| Compound | Symmetry | System | Theory | Remark | Volume [Å³ per atom] | experiment |
|---|---|---|---|---|---|---|
| CuV3Sc2 | R-3m, No. 166 | - | GAM | - | 17 | - |
| C15 Co2Zr | - | +1.5% biaxial strain in the (001) plane | r2SCAN-L | - | 14 | unstrained Co2Zr (Fd-3m): volume = 13.89 Å³/atom (diffraction) |
| La3MgN | Pmmm, No. 47 | - | HSE12s | - | 29 | - |
| NbZrSe4 | P2/m, No. 10 | -3% uniaxial strain along [001] | r2SCAN+rVV10 | - | 23 | - |
| B-Ta2O5 | - | - | r2SCAN | - | 12 | Ta2O5 (Pmmm): volume = 12.73 Å³/atom (diffraction) |
| Cd2MgO3 | P3m1, No. 156 | - | OFR2 | - | 15 | - |
| orthorhombic TaLaO4 | - | - | HSE06 | - | 14 | volume = 13.72 Å³/atom (diffraction) |
| infinite-layer CuSrO2 | - | - | rMS-RPBEl | - | 14 | - |
| AlWMo4 | C2/m, No. 12 | +2% biaxial strain in the (001) plane | HSE06 | - | 16 | - |
| Sr2Ba2SiGeS8 | Pm, No. 6 | - | PET-OMAD-S+D3(BJ) (machine-learned potential) | - | 24 | - |
| Co4ZnIn3 | P4/mmm | - | HSE06 | - | 14 | - |
| NbRuCu4 | F-43m | - | MS1 | - | 12 | - |
| SC16 GaAs | Pa-3, No. 205 | +2.4% biaxial strain in the (001) plane | GFN1-xTB (tight binding) | - | 23 | unstrained GaAs (F-43m): volume = 22.59 Å³/atom (diffraction) |
| Ni3Tl2SeS | R3m | - | BEEF-vdW | - | 19 | - |
| Al6N2P3Sb | Pm, No. 6 | - | PBEsol | - | 17 | - |
| Zn3Hg2Se4Te | R3m, No. 160 | - | PBEsol | - | 26 | - |
| Sc4ZrSe | C2/c | - | MACE-MPA-0 (machine-learned potential) | - | 24 | - |
| InScTe3 | Cmc21, No. 36 | - | MACE-MPA-0+D3(BJ) (machine-learned potential) | - | 32 | - |
| Sn4WC5 | P3m1, No. 156 | - | rMS-RPBEl | - | 16 | - |
| SiGe | P4322, No. 95 | - | r2SCAN | - | 21 | - |
| IrZr6Sb2 | P-62m, No. 189 | +1.2% biaxial strain in the (0001) plane | PBEsol | - | 22 | - |
| MnB2GeO6 | R-3, No. 148 | spins ferromagnetic | HSE06 | - | 9 | - |
| Se2S | P21 | at 4 GPa | LDA | doubtful | 21 | - |
| CuAu2 | Cmcm, No. 63 | - | r2SCAN | - | 16 | - |
| AlCuV | P4/nmm, No. 129 | - | PBEsol | - | 13 | - |
| In3Cu2Ti3 | P-62m, No. 189 | - | PBEsol | - | 17 | - |
| Ir3Ta | I4/mmm, No. 139 | - | PBEsol | - | 15 | Ir3Ta (Pm-3m): volume = 14.67 Å³/atom (diffraction) |
| CuPt5P | P4/mmm, No. 123 | -0.75% biaxial strain in the (001) plane | r2SCAN | - | 15 | - |
| CSi7 | P-4m2 | -3% uniaxial strain along [110] | MEAM (force field) | - | 17 | - |
| LuAgS2 | R-3m, No. 166 | - | PET-OMat-S (machine-learned potential) | - | 21 | - |
| Sn2InAu6 | C2/m, No. 12 | - | PBEsol | - | 20 | - |
| CoMnB2 | Pmc21, No. 26 | at 8 GPa | LDA | doubtful | 7 | - |